When NpCl3 (P63/m) is calculated with DFT-r2SCAN, the mean atomic volume is 26 Å³ per atom. As measured, it has a volume of 25.36 Å³/atom (diffraction).
When Mn2Co3Pt4Ni3 (P2/m) (+3% biaxial strain in the (001) plane) is calculated with MACE-MPA-0 (machine-learned potential), the mean atomic volume is 13 Å³ per atom.
When LiAu4 (Immm) is calculated with DFT-PBEsol, the mean atomic volume is 16 Å³ per atom.
We ran PET-OMat-S (machine-learned potential) on IrNi3Pt6Al2 (P3m1) and found that its mean atomic volume is 14 Å³ per atom.